Simulation summary

Q: What does r²SCAN give for LiCuH2 (P4/mmm)?
A: The formation energy is -0.12 eV per atom.

Q: What does PBEsol give for Al2InN6Sc3 (P1) (P1 ordering)?
A: The volume is 10.5 Å³ per atom.

Task: estimate the HSE06 result for MnCl2 (C2/m) (-3.6% biaxial strain in the (001) plane).
Answer: calculated band gap 4.70 eV

Q: What does GFN1-xTB (tight binding) give for In2GaN3 (P-3m1) (+2.25% biaxial strain in the (10-10) plane, other dimensions held) (remark: without LO-TO splitting)?
A: The highest zone-center phonon frequency is 327 cm⁻¹.

Experiment gives AgCrS2 (R3m) an ordered moment of 2.66 μB (for Cr, at 1.5 K, by neutron diffraction, on a powder).
Task: estimate the PBEsol result for AgCrS2 (R3m) (ε_[1-100] = +1.5%, uniaxial).
Answer: largest spin moment on one atom 2.840 μB, energy relative to the unstrained cell 1.047 meV/atom and uniaxial stress, positive in tension 1.363 GPa

Task: estimate the revPBE result for B2 AlCo (at 15 GPa) (remark: without LO-TO splitting).
Answer: highest zone-center phonon frequency 377 cm⁻¹

Q: What does PBE give for LiMn2NaS4 (Pmm2) ((001) biaxial strain, ε = +1%) (remark: not the ground state)?
A: The longest distance from Na to its first shell of neighbours is 2.854 Å and the strain normal to the (001) plane is -0.765 %.

Q: What does PET-OMat-S (machine-learned potential) give for As3Cr2Hg4I3 (Pm) ((100) biaxial strain, ε = +0.75%)?
A: The energy relative to the unstrained cell is 0.312 meV/atom and the mean in-plane stress, positive in tension is 0.202 GPa.

Task: estimate the PET-OMat-S (machine-learned potential) result for AuSeSnTe (R3m).
Answer: formation energy -0.16 eV per atom

In the lab, NiSb2 (Pnnm) shows a formation enthalpy of -74.1 kJ/mol (ε).
Task: estimate the PET-OMat-S (machine-learned potential) result for marcasite-type NiSb2.
Answer: formation energy -0.19 eV per atom

Task: estimate the PBE+U result for Ca2Co6GdZn9 (P6/mmm).
Answer: largest spin moment on one atom 6.950 μB

Q: What does PET-OMat-S (machine-learned potential) give for Ca2Cu (Pnma) (+2.4% uniaxial strain along [100])?
A: The energy relative to the unstrained cell is 1.434 meV/atom and the uniaxial stress, positive in tension is 0.626 GPa.

Task: estimate the PBE result for HfNbCN (C2) (remark: doubtful: it includes the strain energy of another functional's geometry).
Answer: energy relative to the R3m order -3.175 meV/atom

Q: What does PBE0@PBE give for Mo2S6W (Cm) ((001) biaxial strain, ε = +1.5%)?
A: The calculated band gap is 1.80 eV.

Q: What does PBE+U give for F7LiMn2 (C2/c)?
A: The volume is 12.2 Å³ per atom.

Q: What does r²SCAN give for ordered Sc0.8In0.2N (R-3m) ((0001) biaxial strain, ε = +1%)?
A: The mean electron effective mass is 0.42 electron masses.

Q: What does HSE06 give for Pb3ZrTi2O9 (Pmm2) (+2% biaxial strain in the (001) plane)?
A: The calculated smallest direct gap is 3.622 eV.

Task: estimate the PBE result for Ta2CO (P-6m2).
Answer: density 14.18 g/cm³, mean distance to the nearest neighbour 2.251 Å, lattice constant a 2.983 Å, lattice constant c 5.925 Å and mean distance from the Ta site to its 6 nearest neighbours 2.272 Å

Q: What does PBEsol give for N3Ti2Zr (P-3m1)?
A: The lowest optical phonon at the zone centre (negative if imaginary) is 171.5 cm⁻¹.

Task: estimate the PBE result for Cd3SSe2 (Imm2).
Answer: lowest optical phonon at the zone centre (negative if imaginary) 42.83 cm⁻¹

Task: estimate the GFN1-xTB (tight binding) result for Bi5SbSe4Te5 (Cm).
Answer: shear modulus (Hill average) 9.39 GPa and Young's modulus (Hill average) 26.07 GPa

Q: What does r²SCAN give for N2ScY (P4/mmm) ([001]–[110] shear strain: +5.4%)?
A: The calculated smallest direct gap is 0.303 eV.

Q: What does LDA give for Cu2CdO4 (I41/a)?
A: The density is 6.994 g/cm³, the mean distance to the nearest neighbour is 1.892 Å, the lattice constant a is 5.572 Å, the lattice constant c is 9.284 Å and the shortest distance from Cu to another atom is 1.814 Å.

Q: What does PBEsol give for ScAlN2 (P4/mmm)?
A: The volume is 9.9 Å³ per atom.

Q: What does rev-vdW-DF2 give for Se2Te2TiW (P-6m2) ((0001) biaxial strain, ε = +1%)?
A: The lattice constant a is 3.556 Å, the lattice constant c is 13.12 Å, the density is 7.453 g/cm³, the mean distance to the nearest neighbour is 2.670 Å, the shortest distance from Ti to its first shell of neighbours is 2.595 Å and the longest distance from Ti to its first shell of neighbours is 2.595 Å.

Q: What does r²SCAN give for Nb3Ti2Si3 (P63/mcm)?
A: The formation energy is -0.71 eV per atom.

Q: What does LDA give for AlBGa4N6 (P3m1)?
A: The mean electron effective mass is 0.28 electron masses.

Q: What does EAM (force field) give for Co11Pd3 (P3m1) (+1.2% biaxial strain in the (0001) plane)?
A: The volume is 12.2 Å³ per atom.

Q: What does SevenNet-l3i5 (machine-learned potential) give for NbO6RuSr2 (I4/m) ((001) biaxial strain, ε = -1.5%)?
A: The energy relative to the unstrained cell is 4.803 meV/atom and the mean in-plane stress, positive in tension is -3.945 GPa.

Task: estimate the PBE result for an isolated sheet of GaInSSe (uniaxial strain εxx = +2%, x ∥ shortest lattice vector).
Answer: mean electron effective mass 0.20 electron masses

Q: What does PBE give for an isolated sheet of HfSSe5Sn2 (uniaxial strain εxx = +0.5%, x ∥ shortest lattice vector) (remark: doubtful)?
A: The electron affinity is 5.64 eV.

Q: What does PBE give for AlO4Ta (Cmmm) ([100]–[001] shear strain: +1.8%)?
A: The calculated band gap is 1.86 eV.